Computed values

Compound & Space group & Case & Functional & Remark & Result & expt. \\
\hline
orthorhombic SnF$_2$ & P2$_1$2$_1$2$_1$, #19 & Cu$_{i}^{×}$, simulation box of 24 atoms & LAK & - & calculated largest spacing between adjacent energy levels near the Fermi level 1.237 eV; calculated energy of the lowest unoccupied state relative to the highest occupied state 0.000 eV & - \\
trigonal GaAl$_2$N$_3$ & P3m1, #156 & Si$_{Al}$ (site 2 of 2), 1-in-8 replacement & PBE+D3(BJ) & - & calculated largest spacing between adjacent energy levels near the Fermi level 2.857 eV; calculated energy of the lowest unoccupied state relative to the highest occupied state 0.000 eV & GaAl2N3 (alloy, P63mc): band gap = 4.87 eV (film, optical transmittance and reflectance) \\
MgO & Fm-3m & Zn substituting for Mg, 1 in 16 & LDA & - & calculated largest spacing between adjacent energy levels near the Fermi level 4.353 eV; calculated energy of the lowest unoccupied state relative to the highest occupied state 4.353 eV & undoped MgO (rock-salt, Fm-3m): band gap = 7.8 eV (approximate) \\
cristobalite-type BAsO$_4$ & - & - & PBE+D3(BJ) & - & calculated largest spacing between adjacent energy levels near the Fermi level 4.787 eV; calculated energy of the lowest unoccupied state relative to the highest occupied state 4.787 eV & - \\
trigonal ordered SnS$_{1.5}$Se$_{0.5}$ & P3m1, #156 & - & r²SCANh & - & calculated largest spacing between adjacent energy levels near the Fermi level 1.497 eV; calculated energy of the lowest unoccupied state relative to the highest occupied state 1.497 eV & - \\
trigonal ordered In$_{0.25}$Ga$_{0.75}$Se$_{0.5}$S$_{0.5}$ & P3m1, #156 & Br$_{Se}$ (site 1 of 2), Br doping level: 12.5% & r²SCAN+D3(BJ) & doubtful: the moment doesn't fit the electron count, so bands are partly filled on this k-mesh & calculated largest spacing between adjacent energy levels near the Fermi level 0.664 eV; calculated energy of the lowest unoccupied state relative to the highest occupied state 0.000 eV & - \\
rhombohedral ordered PbS$_{0.5}$Se$_{0.5}$ & R$\bar{3}$m, #166 & Pb$_{i}^{×}$, simulation box of 28 atoms & PBEsol0 & - & calculated largest spacing between adjacent energy levels near the Fermi level 1.247 eV; calculated energy of the lowest unoccupied state relative to the highest occupied state 1.247 eV & undoped PbS0.5Se0.5 (alloy, Fm-3m): band gap = 0.33 eV (300 K) \\
trigonal ordered Ga$_{0.25}$Al$_{0.75}$N & P3m1, #156 & In$_{Ga}$, 1-in-4 replacement & revPBE & - & calculated largest spacing between adjacent energy levels near the Fermi level 2.981 eV; calculated energy of the lowest unoccupied state relative to the highest occupied state 2.981 eV & Ga0.25Al0.75N (alloy, wurtzite, P63mc): band gap = 5.25 eV (film, 300 K, deep-UV photoluminescence) \\
2H-WSe2 & P63/mmc & - & optB88-vdW & - & calculated largest spacing between adjacent energy levels near the Fermi level 0.856 eV; calculated energy of the lowest unoccupied state relative to the highest occupied state 0.856 eV & band gap = 1.2 eV (2H, bulk, indirect) \\
cubic CoMgCr$_4$O$_8$ & F$\bar{4}$3m, #216 & N$_{O}$ (next to 1 Co and 3 Cr), N doping level: 12.5% & MS2 & not the ground state & calculated largest spacing between adjacent energy levels near the Fermi level 0.604 eV; calculated energy of the lowest unoccupied state relative to the highest occupied state 0.281 eV & - \\
rhombohedral ZnSnO$_3$ & R32, #155 & Ag$_{Zn}$, Ag doping level: 25% & PBE+D3(BJ) & doubtful & calculated largest spacing between adjacent energy levels near the Fermi level 0.270 eV & ZnSnO3 (phase not stated): band gap = 3.5 eV (1e+20 carriers per cm³) \\
monoclinic Cd$_6$SSe$_5$ & Cm, #8 & Cl$_{Se}$ (site 2 of 5), Cl doping level: 10% & LAK & - & calculated largest spacing between adjacent energy levels near the Fermi level 1.367 eV; calculated energy of the lowest unoccupied state relative to the highest occupied state 0.000 eV & - \\
In3Al2As5 & Cm & Te substituting for As (site 2 of 5), 1 in 15 & r2SCAN & - & calculated largest spacing between adjacent energy levels near the Fermi level 0.809 eV; calculated energy of the lowest unoccupied state relative to the highest occupied state 0.000 eV & - \\
Bi4SSe5 & - & Sn substituting for Bi (site 2 of 4) in a sheet, 1 in 8 & PBEsol & doubtful: the moment doesn't fit the electron count, so bands are partly filled on this k-mesh & calculated largest spacing between adjacent energy levels near the Fermi level 0.258 eV; calculated energy of the lowest unoccupied state relative to the highest occupied state 0.000 eV & - \\
monoclinic GaAlO$_3$ & P2$_1$, #4 & N$_{O}$ (next to 1 Al and 2 Ga), N doping level: 16.7% & HSE06@PBE & doubtful & calculated largest spacing between adjacent energy levels near the Fermi level 2.672 eV & GaAlO3 (alloy, R-3c): band gap = 6.45 eV (film, XPS energy-loss onset) \\
alpha-Li$_2$O & - & - & PBE0 & - & calculated largest spacing between adjacent energy levels near the Fermi level 7.392 eV; calculated energy of the lowest unoccupied state relative to the highest occupied state 7.392 eV & band gap = 8.0 eV \\
cubic CdSc$_2$O$_4$ & Fd$\bar{3}$m, #227 & - & PBE0 & - & calculated largest spacing between adjacent energy levels near the Fermi level 5.058 eV; calculated energy of the lowest unoccupied state relative to the highest occupied state 5.058 eV & - \\
monoclinic La$_2$Ti$_2$SiO$_9$ & C2/m, #12 & - & MS2 & - & calculated largest spacing between adjacent energy levels near the Fermi level 3.081 eV; calculated energy of the lowest unoccupied state relative to the highest occupied state 3.081 eV & - \\
rhombohedral CrCl3 & R-3 & neutral Cr vacancy, 32-atom cell & HSEsol & - & calculated largest spacing between adjacent energy levels near the Fermi level 1.767 eV; calculated energy of the lowest unoccupied state relative to the highest occupied state 0.915 eV; net magnetic moment of the simulation cell (spin only) 0.000 μB; largest atomic spin magnetic moment 2.955 μB & undoped CrCl3 (R-3): optical gap = 1.76 eV (single crystal, low-temperature absorbance) \\
rhombohedral Mg$_2$NCl & R$\bar{3}$m, #166 & Mg$_{i}^{×}$, simulation box of 28 atoms & PBE0@PBE & - & calculated largest spacing between adjacent energy levels near the Fermi level 2.694 eV; calculated energy of the lowest unoccupied state relative to the highest occupied state 1.849 eV & - \\
Cd2Zn3S3Te2 & R3m & neutral Te vacancy (site 2 of 2), 30-atom cell & PBE0@PBE & - & calculated largest spacing between adjacent energy levels near the Fermi level 2.225 eV; calculated energy of the lowest unoccupied state relative to the highest occupied state 2.225 eV & - \\
Ga2SeS & - & neutral S-on-Se antisite in a sheet, 48-atom cell & PBE & - & calculated largest spacing between adjacent energy levels near the Fermi level 1.784 eV; calculated energy of the lowest unoccupied state relative to the highest occupied state 1.784 eV & - \\
rhombohedral SrMgSeTe & R3m, #160 & - & HSE06@PBE & - & calculated largest spacing between adjacent energy levels near the Fermi level 2.541 eV; calculated energy of the lowest unoccupied state relative to the highest occupied state 2.541 eV & - \\
wurtzite LiBr & P6$_3$mc, #186 & - & PBE0 & - & calculated largest spacing between adjacent energy levels near the Fermi level 6.895 eV; calculated energy of the lowest unoccupied state relative to the highest occupied state 6.895 eV & LiBr (Fm-3m): optical gap = 7.2 eV (lowest absorption peak) \\